Simulation summary

TASK predicts that TiSe3 [#63] (-2.4% (010) biaxial strain) has a D(E) averaged from about 0.2 eV below to about 0.2 eV above EF of 0.092 states/eV per atom. SevenNet-l3i5 (machine-learned potential) predicts that YZrTaO6 [#163] has a shear modulus (VRH average) of 69.36 GPa, a Young's modulus E in the Hill approximation of 179.4 GPa, a C11 of 292.4 GPa, a C12 of 138.9 GPa, a C13 of 95.88 GPa and a C33 of 151.8 GPa. HSE gives Ga3BN3P [Cm] (at 9 GPa) (remark: doubtful) a calculated minimum direct band gap of 0.662 eV. HSEsol predicts that Hf2TiSe6 [#12] has a calculated minimum direct band gap of 0.658 eV. HSE predicts that ZrIrCo4 [#216] (uniaxially strained by +0.5% along [001]) has a calculated bandgap energy of 0.00 eV. Measurements on unstrained ZrSe3 (P21/m) find a volume of 23.89 Å³/atom (diffraction). r²SCAN+D3(BJ) predicts that ZrSe3 [#11] (uniaxially strained by +0.8% along [001]) has a volume of 24.1 Å³/atom. PET-OMat-S+D3(BJ) (machine-learned potential) gives Li2HgSiS2Se2 [Fmm2] (remark: without LO-TO splitting) a maximum zone-center phonon frequency (no LO-TO splitting) of 492 1/cm. PBEsol+DMFT predicts that MnCr2Co3 [#12] has a largest long-lived d-shell local moment in the paramagnetic state of 0.645 μ_B, a max. instantaneous d moment of 2.126 μ_B and a quasiparticle mass renormalisation of 1.549. r²SCAN gives Ti3Nb4N7 [#166] (at 3 GPa) a volume of 10.1 Å³/atom. HSE gives BaLu2PdO5 [#127] (at the lattice parameters of BaLa2PdO5) a calculated bandgap energy of 3.59 eV. As measured, C8H16N2O8S2 (P-1) at ambient pressure has a volume of 9.32 Å³/atom (295 K, diffraction). SevenNet-0+D3(BJ) (machine-learned potential) gives C8H16N2O8S2 [#2] (at 6 GPa) a volume of 7.3 Å³/atom. r²SCAN+D3(BJ)+SOC gives FeMgSe [#164] a calculated bandgap energy of 0.00 eV. r²SCAN predicts that Hf2Nb2B3 [C2/m] has a volume of 14.7 Å³/atom. MACE-MPA-0 (machine-learned potential) gives Mn2Co3Ge [#164] (at 6 GPa) a volume of 11.5 Å³/atom. HSE gives Zr6FeHg5 [#71] a D(E) averaged from about 0.4 eV below to about 0.4 eV above EF of 0.451 states/eV per atom. HLE16 gives pyrochlore Bi2Sn2O7 [Fd-3m] (-2% biaxial strain in the (110) plane) (remark: doubtful) a hole effective mass mh* harmonically averaged over directions of 3.782 m_e.